Computed values

ordered MoS$_{1.5}$Te$_{0.5}$ (space group C2/m), two-dimensional (2D) nanosheet, 3 layers; HSE06+D3; computed direct band gap: 1.859 eV
SnNb$_{2}$O$_{6}$ (space group C2/c), (0 0 1) surface plane, 5.6 Å film; HSE03 (remark: doubtful: the cells may differ in a second way, such as a distortion that only some of them made, so their differences needn't come from the stated change); computed direct band gap: 4.008 eV
CsH$_{2}$I (space group Pmmn), (0 1 0) surface plane, 11.1 Å film; HSE; computed direct band gap: 4.886 eV
MgSnSb2 (space group I-42d), (110) surface, 4.6 Å film; HISS; computed direct band gap: 1.537 eV
AgPbAsS3 (space group P21/c), (001) surface, 7.2 Å film; HSE12; computed direct band gap: 2.478 eV
AgSnCl$_{3}$ (space group R$\bar{3}$), (0001) surface plane, 12.0 Å film; LAK; computed direct band gap: 3.544 eV
ordered Si$_{0.5}$Sn$_{0.5}$ (space group C2), (1 0 0) surface plane, 13.2 Å film, hydrogen-capped; HSE; computed direct band gap: 1.617 eV
MgTe (space group R$\bar{3}$m); HSE06+D3; computed direct band gap: 3.013 eV [lab value: MgTe (F-43m): band gap 3.6 eV]
Zn$_{3}$S$_{2}$Te (space group P3m1), (11$\bar{2}$0) surface plane, 5.9 Å film; GGA-PBEsol; computed direct band gap: 2.021 eV
SrGaAlSe4 (space group P4/nbm); PBEsol+D3; computed direct band gap: 2.115 eV
Ag$_{2}$BiSbSe$_{4}$ (space group Imma); GGA-PBEsol; computed direct band gap: 0.948 eV
TlGeSbBr6 (space group P312), (11-20) surface, 3.6 Å film; HISS (remark: doubtful: the cells may differ in a second way, such as a distortion that only some of them made, so their differences needn't come from the stated change); computed direct band gap: 3.341 eV